Simulation summary

Q: What does HSE06@PBE give for cubic potassium cadmium fluoride (space group #221) (constrained to the KZnF3 lattice)?
A: The calculated energy gap is 4.96 eV.

Q: What does HSE06@PBE give for monoclinic WO3 (space group P21/c) (+2% biaxial strain in the (001) plane)?
A: The calculated energy gap is 2.87 eV.
When unstrained WO3 (P21/c) is measured, the band gap is 2.7 eV.

Q: What does PBE+D3(BJ) give for monoclinic SnPtS4 (space group #10) (P = 4 GPa)?
A: The calculated energy gap is 0.22 eV.

Q: What does GW (G₀W₀@PBE) give for rock-salt strontia (P = 8 GPa)?
A: The calculated energy gap is 4.90 eV.
As measured, SrO (Fm-3m) at ambient pressure has a band gap of 5.8 eV.

Task: estimate the DFT-PBEsol result for orthorhombic yttrium niobate (space group #65).
Answer: calculated energy gap 2.27 eV
Measurements on YNbO4 (C2/c) find an optical gap of 4.4 eV (luminescence excitation spectrum).

Task: estimate the DFT (LDA) result for monoclinic AgCo2Al3 (space group #10).
Answer: calculated energy gap 0.00 eV

Q: What does DFT (r2SCAN) give for alpha-silver orthovanadate?
A: The calculated energy gap is 1.14 eV.

Task: estimate the PBE0@PBE result for LiBaH3 (space group Pm-3m).
Answer: calculated energy gap 3.85 eV

Q: What does hybrid DFT (HSE06) give for cubic cesium bromide (space group #221) (constrained to the TlBr lattice)?
A: The calculated energy gap is 5.77 eV.
In experiments on unstrained CsBr (CsCl type, Pm-3m), the band gap is 7.3 eV (mostly low-temperature values).

Q: What does GLLB-SC give for trigonal ordered Mg0.5Zn0.5Te (space group #156)?
A: The calculated energy gap is 2.22 eV.

Task: estimate the DFT-PBEsol result for Ag5FCl4 (space group I4/mmm) (on the lattice of Ag5FBr4).
Answer: calculated energy gap 0.30 eV

Task: estimate the GW (G₀W₀@PBE) result for trigonal Cd3S2Se (space group #156) (under biaxial strain of -3% in the (0001) plane).
Answer: calculated energy gap 1.17 eV

Q: What does DFT-PBEsol give for ZrCrN2 (space group P-6) (remark: doubtful)?
A: The calculated energy gap is 0.00 eV.

Task: estimate the TASK result for tetragonal BaTiO3 (space group P4mm) (+0.8% biaxial strain in the (110) plane).
Answer: calculated energy gap 2.57 eV
Measurements on unstrained BaTiO3 (P4mm) find a band gap of 3.4 eV (bulk).

Task: estimate the DFT-PBEsol result for γ-TaNO.
Answer: calculated energy gap 2.26 eV
As measured, TaNO (C2/m) has a band gap of 2.03 eV (powder, optical).

Q: What does DFT (r2SCAN) give for monoclinic In5N2P3 (space group #8) (under biaxial strain of -2% in the (11-20) plane)?
A: The calculated energy gap is 0.00 eV.